First-principles data

At the HSE06 hybrid DFT level, Ca4ZnO5 (I4) shows a computed band-gap energy of 4.89 eV.
At the r2SCAN meta-GGA level, tetragonal silver palladium telluride Ag₂Pd₁₄Te₉ (I4/m) shows a volume of 19.5 Å³/atom. Experiment gives Ag2Pd14Te9 (I4/m) a volume of 18.98 Å³/atom (diffraction).
At the r2SCAN meta-GGA level, Y2Re3Ru (P63/mmc) shows a volume of 18.3 Å³/atom.
According to r2SCAN+rVV10, the (10-12) surface of LaPdSb (P63/mmc) has a workfunction of 3.29 eV.
According to r2SCAN meta-GGA, rhombohedral holmium scandium oxide Ho₃ScO₆ (R-3) (remark: 4f levels left out) has a computed band-gap energy of 5.07 eV.
According to vdW-DF3-opt2, trigonal Mg₂In₂Se₄S (P-3m1) has a net magnetization of 0.00 Bohr magnetons per atom.
At the r2SCAN meta-GGA level, the (01-15) face of rhombohedral CdAlSbTe (R3m) (remark: may be polar) shows a surface energy of 0.56 J m⁻².
At the r2SCAN meta-GGA level, trirutile V₂WO₆ shows a ρ of 6.69 g/cm3, an energy above the convex hull of competing phases of -20 meV atom⁻¹ and a cohesive energy per atom of 6.36 eV/atom. Experimentally, it has a density of 6.64 g/cm³ (trirutile, powder, X-ray density).
At the r2SCAN+rVV10 level, the (111) face of cubic Cs₂NaAsBr₆ (Fm-3m) shows an IP of 5.31 eV.
At the r2SCAN+rVV10 level, trigonal InSb₂S₃ (P-3m1) shows a net magnetization of 0.00 Bohr magnetons per atom.
According to r2SCAN meta-GGA, inverse perovskite Ba₃SiO has a net magnetization of 0.00 Bohr magnetons per atom.
According to HSE06 hybrid DFT, rhombohedral CdGa₄As₄S (R3m) has a computed smallest valence-to-conduction band separation at the same k-point of 1.33 eV.
According to r2SCAN meta-GGA, Zr4CuGa (P4/mcc) has a ρ of 6.96 g/cm3, an energy above the convex hull of competing phases of 30 meV atom⁻¹ and a N(EF) of 0.97 per eV per atom.
According to HSE06 hybrid DFT, rhombohedral BiFeO3 (R3c) (temperature: 300) (remark: without scattering by spins) has a lattice thermal conductivity along the most conductive direction at 300 K from the Boltzmann transport equation with HSE06 of 3.54 W/(m K), a mean lattice contribution to the thermal conductivity at 300 K with all elements monoisotopic (Boltzmann equation, HSE06) of 3.40 W/(m K), a κph(300 K) along a from HSE06 Boltzmann transport calculations of 3.54 W/(m K), a κph,b (300 K, HSE06 BTE) of 3.54 W/(m K) and a HSE06 κph(300 K) along the crystallographic c axis from the Peierls–Boltzmann equation of 3.13 W/(m K). Measurements on it find a thermal conductivity of 2.17 W/(m K) (295 K, optothermal Raman thermometry).
At the PBE0 level, monoclinic strontium calcium hafnium oxide Sr₃CaHf₄O₁₂ (Pm) shows a high-frequency relative permittivity of 3.86, a frequency of the lowest-lying optic mode at the zone centre of 89 cm⁻¹ and a maximum zone-center phonon frequency with LO-TO splitting of 812 cm⁻¹.
According to r2SCAN+rVV10, monoclinic Sc₂(SeO₃)₂(SeO₄) (P2₁/c) has an energy separation to the next conduction band at the CBM of 0.05 eV, a smallest energy separation to the next band among states near the valence band maximum of 0.00 eV, an effective hole mass mh* along the direction of smallest mass of 2.71 m_0, a highest hole effective mass in any crystal direction of 32.45 m_0, a depth of the highest opposite-spin valence state below the valence band maximum of 0.00 eV and an energy separation between the highest and second-highest valence bands at the VBM k-point of 0.03 eV.